Calculated properties

Ge1 N4 Ti1 Zn2 in #82, temperature: 600, bands: hse06, doping: 21
functional: Boltzmann transport at a constant relaxation time (r²SCAN's bands fitted to HSE06's, with spin-orbit coupling)
Seebeck coefficient at 600 K and an electron concentration of 10²¹ cm⁻³ in the constant relaxation time approximation: -97 μV K⁻¹
m*$_{cond}$ (n-type, n = 10²¹ cm⁻³, T = 600 K): 1.11 m0
n-type Fermi surface complexity factor N$_{v}$*K* (10²¹ cm⁻³, 600 K): 1.9
n-type PF_max (600 K, τ = 10 fs): 25.0 μW/(cm K²)
maximum n-type power factor along the best axis at 600 K (τ = 10 fs): 27.4 μW/(cm K²)
n-type PF_best/PF_worst at 600 K and the optimal doping for the best axis: 1.2

S1 Se1 W1 in #187
functional: HSE06+D3
calculated minimum direct band gap: 1.43 eV
calculated fundamental gap including spin–orbit effects: 1.10 eV
mass per unit volume: 9.05 g/cm³
decomposition energy ΔE$_{d}$ (compound minus competing phases): 25 meV per atom
measured: S1 Se1 W1 (P3m1): optical gap = 1.84 eV (film, 1 layer, photoluminescence band centre); S1 Se1 W1 (alloy, P63/mmc): optical gap = 1.77 eV (1 layer, micro-photoluminescence peak)